Simulation summary

MnCo2Pt (space group P4/mmm) by mBEEF -> magnetic moment 2.0 μB/atom
NbMoRu (space group P4/nmm, tetragonal) by DFT-PBEsol -> electronic density of states near the Fermi level (within about 0.2 eV) 0.764 states/eV per atom, Voigt–Reuss–Hill shear modulus 90.72 GPa, Hill Young's modulus E_H 242.4 GPa, elastic stiffness coefficient c11 399.8 GPa, elastic stiffness coefficient c12 185.0 GPa, elastic stiffness coefficient c13 173.3 GPa
anatase TiO2 (space group I41/amd), +1.5% uniaxial strain along [110] by DFT-PBEsol -> cell volume per atom 11 Å³ per atom; vs measured: unstrained TiO2 (I41/amd): volume = 12.01 Å³/atom (diffraction)
Li2MgGeTe4 (space group I-4), +2% biaxial strain in the (001) plane by r2SCANh -> calculated E_gap 1.9 eV
Cu3Sn (space group I4/mmm), on the lattice of Cu3Ge by vdW-DF-cx -> electronic density of states near the Fermi level (within about 0.2 eV) 0.205 states/eV per atom, mean Fermi speed 10.77 10⁵ m/s
HfTa2C3 (space group P-3m1, trigonal) by MS1 -> ΔE_f -0.5 eV atom⁻¹
WTaS3Se (space group P3m1, trigonal) by rVV10 (remark: without LO-TO splitting) -> highest optical phonon frequency at Γ 368 1/cm
Cd6Se3STe2 (space group C2) by SevenNet-l3i5+D3(BJ) (machine-learned potential) -> cell volume per atom 30 Å³ per atom
zinc indium selenide (ZnIn2Se4) (space group P-42m, tetragonal) by DFT (LDA) -> hole effective mass m_h* harmonically averaged over directions 0.235 m₀
AuAs (space group Imma), on the lattice of AuP by DFT-PBEsol -> mean distance to the closest neighbouring atom 2.310 Å, As-site bond length averaged over the 4 nearest neighbours 2.330 Å
ZrTi2Si2 (space group P4/mbm, tetragonal) by DFT-PBEsol -> lowest q = 0 optical phonon frequency ν_opt (minus sign if imaginary) 119.5 1/cm, ab-plane electron-phonon resistivity at room temperature 29.82 micro-ohm cm, phonon-limited electrical resistivity ρ_c at room temperature 15.54 micro-ohm cm, λ_e-ph 0.306, electron mean free path λ (300 K) 5.620 nm
Lu10CuAu (space group I4/mmm, tetragonal), +2.4% [001] uniaxial strain, lateral dimensions fixed by DFT-PBEsol -> lowest q = 0 optical phonon frequency ν_opt (minus sign if imaginary) 41.56 1/cm
lead hafnium oxide (PbHfO3) (space group R3m, rhombohedral), (0001) in-plane biaxial strain of -0.75% by PET-OMat-S+D3(BJ) (machine-learned potential) -> cell volume per atom 14 Å³ per atom; vs measured: unstrained PbHfO3 (Pbam): volume = 13.97 Å³/atom (diffraction)
MgCdZn2Te4 (space group I-42m) by DFT (r2SCAN) -> hole effective mass m_h* harmonically averaged over directions 0.301 m₀
strontium titanium oxide (SrTiO3) (space group R-3, rhombohedral) by hybrid DFT (HSE06) -> calculated E_gap 5.4 eV; vs measured: SrTiO3 (cubic perovskite, Pm-3m): band gap = 3.25 eV
Sc2PO (space group R-3m, rhombohedral) by DFT (r2SCAN) -> room-temperature resistivity 35 micro-ohm cm
Sr2Mn2OS2F2 (space group I4/mmm) by DFT (LDA) -> maximum local spin moment 4.041 μB
MnMo4 (space group R-3m, rhombohedral) by DFT (r2SCAN) (remark: not the ground state) -> density ρ 9.542 g cm⁻³, mean distance to the closest neighbouring atom 2.658 Å, lattice parameter a 4.426 Å, length of lattice vector c 13.50 Å, Mn-site bond length averaged over the 8 nearest neighbours 2.736 Å
Ba2YS3 (space group P-3m1, trigonal) by AM05 -> cell volume per atom 27 Å³ per atom
CaHfSe3 (space group P-1) by hybrid DFT (HSE06) -> ΔE_f -1.7 eV atom⁻¹
lanthanum orthotantalate (LaTaO4) (space group I41/a, tetragonal) by DD-r2SCANH+SOC -> calculated E_gap 7.4 eV
Al3PAsSb (space group P3m1, trigonal), (11-20) in-plane biaxial strain of +1.6% by hybrid DFT (HSE06) -> calculated direct gap E_g,dir 1.160 eV
W2TiCr3 (space group Amm2, orthorhombic) by DFT-PBEsol -> lowest q = 0 optical phonon frequency ν_opt (minus sign if imaginary) 152.1 1/cm
Cu2CdTiS2Te2 (space group Fmm2, orthorhombic), pressure: 2 GPa by DFT-PBEsol (remark: without LO-TO splitting) -> highest optical phonon frequency at Γ 409 1/cm